Calculated properties

Within r²SCAN+rVV10, corrected for spin-orbit coupling, Pb4Ga4GeS12 [P-421c] is found to have a computed minimum direct band gap of 2.39 eV. As measured, it has a band gap of 2.35 eV (optical spectrum). Within LAK, CsCuS6 [P-1] is found to have a lattice parameter a of 7.370 Å, a b lattice parameter of 10.773 Å, a c lattice constant of 11.344 Å, a unit cell angle ∠(b, c) of 74.26 °, a lattice angle β of 84.96 ° and a lattice angle γ of 78.03 °.